| compound | space group | system | method | result | expt. |
|---|---|---|---|---|---|
| hexagonal Fe1 Se1 | P63/mmc | under uniaxial strain of -0.75% in the [1-100] direction | DFT (PBEsol) | cell volume per atom 14.7 A^3/atom | unstrained Fe1 Se1 (P63/mmc): volume 17.02 Å³/atom (diffraction) |
| rhombohedral Ag1 F2 H1 | R-3m | in the unit cell of NaHF2 | DFT (PBEsol) | nearest-neighbor distance averaged over all atoms 1.419 Å; average distance from the Ag site to its 6 nearest neighbors 2.320 Å | - |
| alpha-NiS | - | +3.6% (0001) biaxial strain | DFT (PBE) | cell volume per atom 13.9 A^3/atom | unstrained NiS (P63/mmc): volume 13.71 Å³/atom (300 K, diffraction) |
| trigonal Al1 In1 N1 Sb1 | P3m1 | - | DFT (LDA) | lowest q = 0 optical phonon frequency ν_opt (minus sign if imaginary) 62.67 cm^-1 | - |
| Sb2As2Se3Te3 | Pm | -2.4% uniaxial strain along [100] | PET-OMAD-S+D3(BJ) (machine-learned potential) | E(ε) − E(0) 1.709 meV per atom; σ (uniaxial, tension positive) -0.889 GPa | - |
| tetragonal ordered In0.5Al0.5N | I-42d | - | HSE06@PBE | calculated E_g (direct) 2.363 eV | In0.5Al0.5N (alloy, wurtzite, P63mc): optical gap 2.56 eV (film, sputtered on sapphire, degenerate n-type 10^20-10^21 cm-3, Burstein-Moss shifted) |
| MgZnSe2 | P3m1 | -0.8% biaxial strain in the (0001) plane | DFT (PBE) | cell volume per atom 25.0 A^3/atom | - |
| Ta5TiC6 | C2/m | +3% biaxial strain in the (001) plane, other dimensions held | PET-MAD-S 1.6 (machine-learned potential) | E(ε) − E(0) 33.51 meV per atom; average of the two in-plane principal stresses (tension taken as positive) 15.64 GPa | - |